Mo2W3C5 (Amm2), on the lattice of Ta2W3C5
functional: HSEsol+SOC
DOS within ~0.2 eV of EF: 0.129 states/eV per atom

Sr₂Ca₂Sb₂S (I4/mmm), keeping the Sr₂Ca₂Bi₂S lattice
functional: DD-RSH-CAM
computed direct gap Eg,dir: 1.874 eV

CaMgYWO₆ (Cm)
functional: r2SCAN+D3(BJ)
computed E_gap: 0.0 eV

ScMnFe2Co2 (Imm2)
functional: GGA-PBEsol
average volume per atom: 13 Å3/atom

MgRhZn (Pm)
functional: GGA-PBEsol
enthalpy of formation: -0.4 eV atom⁻¹

Be₂Zn₄S₂TeSe₃ (C2)
functional: r²SCAN
lowest ω_opt(Γ) (< 0 if imaginary): 65.27 1/cm
⟨ε∞⟩: 6.149
orientationally averaged refractive index in the long-wavelength limit: 2.480

Cu₂Se (C2/m), keeping the Cu₂Te lattice
functional: r2SCAN+D3(BJ)
lowest ω_opt(Γ) (< 0 if imaginary): 57.00 1/cm

Ba2Zn2As2O (I4/mmm)
functional: GGA-PBEsol
enthalpy of formation: -1.0 eV atom⁻¹

3C-SiC (F-43m), +1% biaxial strain in the (111) plane, other dimensions held
functional: CAM-B3LYP
remark: without LO-TO splitting
highest-frequency Γ mode without LO–TO splitting: 812 1/cm
experimental value: unstrained SiC (3C (zinc blende), F-43m): highest zone-centre phonon = 797.5 cm⁻¹ (292 K, FTIR reflectance)

RbK₂ReO₄ (I-4), +1.6% (001) biaxial strain
functional: r2SCAN+rVV10
computed E_gap: 2.5 eV

LaIrCu (P-6m2)
functional: PET-OMat-S (machine-learned potential)
polycrystalline shear modulus in the Voigt-Reuss-Hill approximation: 18.66 GPa
Hill-averaged Young's modulus: 52.46 GPa
C11: 144.2 GPa
C12: 124.2 GPa
C13: 58.35 GPa
C33: 107.4 GPa

CdZn5S4Te2 (Cm)
functional: HSE
average volume per atom: 24 Å3/atom

TeSe₃ (R-3c)
functional: GGA-PBEsol
average volume per atom: 23 Å3/atom

PbTe₂ (I4/mcm)
functional: GFN1-xTB (tight binding)
average volume per atom: 28 Å3/atom

InGa₅BSb₇ (R3m)
functional: r²SCAN
average volume per atom: 28 Å3/atom

Sc₃Ru₂Ga (P4/mmm)
functional: HSE
average volume per atom: 17 Å3/atom

MgCdZnO₃ (P-3m1), ε_[0001] = -3%, uniaxial
functional: r2SCAN+D4
remark: without LO-TO splitting
highest-frequency Γ mode without LO–TO splitting: 622 1/cm

CaCdC₄N₄S₄ (C2)
functional: PET-OMAD-S (machine-learned potential)
enthalpy of formation: -0.1 eV atom⁻¹

Ag₄Pt₂GaGe (P-6m2)
functional: BLYP
DOS within ~0.2 eV of EF: 0.421 states/eV per atom

NiWF₆ (R-3)
functional: DFT-LDA
largest single-site spin moment (m_max): 1.246 μ_B

NaOsF₆ (R-3m)
functional: r²SCAN
hole eff. mass (directional harmonic avg.): 4.701 m_e
largest single-site spin moment (m_max): 1.669 μ_B

TaPdAl (I4mm)
functional: PET-OMat-S (machine-learned potential)
polycrystalline shear modulus in the Voigt-Reuss-Hill approximation: 77.11 GPa
Hill-averaged Young's modulus: 201.0 GPa
C11: 277.1 GPa
C12: 103.4 GPa
C13: 136.4 GPa
C33: 229.6 GPa

Ti₄C (Pm-3m)
functional: HSEsol
average volume per atom: 15 Å3/atom

SbGa4As5 (R3m)
functional: PET-OMat-S (machine-learned potential)
average volume per atom: 26 Å3/atom

Ca2SnTe3 (Immm)
functional: N12-SX
computed E_gap: 1.6 eV

Cd₄S₂SeTe (Cm)
functional: GGA-PBEsol
remark: without LO-TO splitting
highest-frequency Γ mode without LO–TO splitting: 266 1/cm

C15 TaV2 (Fd-3m)
functional: PET-OMat-S (machine-learned potential)
lowest ω_opt(Γ) (< 0 if imaginary): 148.3 1/cm

LiIrTe₂ (R-3m)
functional: DFT-LDA
remark: doubtful
⟨ε∞⟩: 18.33
orientationally averaged refractive index in the long-wavelength limit: 4.281

TiCu₂ (Cmcm)
functional: rev-vdW-DF2
DOS within ~0.4 eV of EF: 0.616 states/eV per atom

ZrP (R3m)
functional: WC
DOS within ~0.2 eV of EF: 0.244 states/eV per atom
avg. Fermi velocity vF: 3.492 10⁵ m/s

Al₅N₂PSbAs (Cm)
functional: GGA-PBEsol
remark: doubtful: the cells may differ in a second way, such as a distortion that only some of them made, so their differences needn't come from the stated change
lowest ω_opt(Γ) (< 0 if imaginary): 70.67 1/cm

NaFeO₆Br (P312)
functional: TASK
computed E_gap: 0.6 eV